First-principles data

rVV10 predicts that Cu2Sb2Se5 (C2/m, #12) has a lowest q = 0 optical phonon frequency ν_opt (minus sign if imaginary) of 31.36 cm⁻¹. r2SCAN+rVV10 gives La2GeI2 (P-3m1, #164) a volume per atom of 37.7 Å³ per atom. As measured, it has a volume of 37.29 Å³/atom (diffraction).